Computed values

r²SCAN run on cubic Hf3 N4 Sc1 [No. 221] finished: electron-phonon resistivity at 300 K = 12.2 μΩ-cm
r²SCAN run on La2PtO4 [I4/mmm] finished: formation energy per atom = -2.77 eV per atom
r2SCAN+rVV10 run on CaMo6Te8 [R-3] finished: volume per atom = 24.9 A^3/atom
r²SCAN run on Cu3Se2S [Cmcm] finished: formation energy per atom = -0.24 eV per atom
r²SCAN run on Sc4Ge3 [I-43d] finished: bulk modulus B0 = 87 GPa
r2SCAN+rVV10 run on Nd2Mg7 [R-3m] finished: volume per atom = 26.0 A^3/atom
AMSET without the carriers' screening of phonons (r2SCAN's bands fitted to HSE06's, with spin-orbit coupling) run on tetragonal Ag1 Ga5 Te8 [No. 111] finished: thermoelectric power from AMSET for 10¹⁹ holes/cm³ at 600 K = 441 uV/K, 1/τ_POP (holes, pure crystal, 600 K) = 96.3 per ps
Boltzmann equation in r2SCAN+U run on triclinic Cu1 Gd3 O6 [No. 2], temperature: 300 finished: mean relative phonon linewidth at 300 K (r2SCAN+U) = 2.6 %, relative contribution of phonon coherences to the lattice thermal conductivity at 300 K (BTE, r2SCAN+U) = 13.13 %
r2SCAN, at 300 K with vibrations run on β-CdP2 finished: mean atomic volume at T = 300 K (r²SCAN, lattice vibrations included) = 23.57 A^3/atom [measured: volume 23.04 Å³/atom (diffraction)]
r²SCAN run on monoclinic Ga1 Mg2 N4 Sb1 [No. 7] finished: low-frequency dielectric constant = 9.1
r²SCAN run on Heusler Co2NbAl [Fm-3m], (211) surface finished: vacuum work function = 3.91 eV
r²SCAN run on monoclinic C1 I3 Th2 [No. 12] finished: mass density = 6.73 g/cm^3, E_compound − E_competing phases = -27 meV atom⁻¹, cohesion energy = 5.08 eV per atom, electronic DOS g(EF) = 0.19 per eV per atom
r2SCAN0, of the electrons alone, at long wavelengths run on SNAS (Sr3Al3NbSi2O14) finished: refractive index anisotropy (Δn) = 0.029, refractive index (RI) = 1.705
PBEsol, with HSE06's band energies run on orthorhombic Al2 Mg1 N4 Si1 [No. 31], carriers: holes finished: mobility of holes along the most favourable axis, computed using full matrix elements = 32 cm²/Vs, hole weighted mobility μw (mobility × DOS mass^(3/2)) = 120 cm²/Vs, hole transport relaxation time τh = 22 fs, absolute value of the Seebeck coefficient S at p = 10¹⁸ cm⁻³ (p-type, same model) = 590 uV/K, ρ_acoustic/ρ_total for holes, to the nearest 5% = 25 %, valence-band DOS mass m*_DOS based on HSE06 band energies = 3.12 m₀
r2SCAN+rVV10 run on tetragonal N3 Sc2 Ti1 [No. 139] finished: bulk modulus B0 = 239 GPa
r²SCAN run on monoclinic Al1 La2 Pd2(101) surface [No. 15] finished: surface energy per unit area = 0.99 J/m²
r2SCANh run on trigonal O9 Sr4 Ta2 [No. 165] finished: total magnetic moment per atom = 0.00 μB/atom
HSE run on beta-MgMoO4 finished: volume per atom = 13.4 A^3/atom [measured: volume 13.23 Å³/atom (293 K, diffraction)]
r2SCAN+U run on ZnFeCrO4 [Imma] finished: formation energy per atom = -1.98 eV per atom
r2SCANh run on Na7SbO6 [R3] finished: low-frequency dielectric constant = 8.1
r²SCAN run on ScNbRu2 [Fm-3m] finished: volume per atom = 15.9 A^3/atom
r2SCANh run on cubic In5 La3 O12 [No. 230] finished: calculated E_gap = 3.56 eV
HSE run on tetragonal Al2 Ge1 N4 Zn1 [No. 121] finished: total magnetic moment per atom = 0.00 μB/atom
r2SCAN+rVV10 run on Sc3Ni4Ge4 [Immm] finished: volume per atom = 14.8 A^3/atom